Computed values

crystal; space group; case; theory; average volume per atom [A^3/atom]; observed
TaNO; No. 109; -1.5% (001) biaxial strain; DFT-r2SCAN; 13.0; unstrained TaNO (P21/c): volume = 10.66 Å³/atom (diffraction)
ordered ZnSe0.5S0.25Te0.25; No. 121; -; DFT-PBEsol; 22.8; -
BiVSr3O8; No. 160; -; r²SCAN+D3(BJ)-ATM; 15.4; -
BiSr4As; No. 63; -; PBEsol0; 35.0; -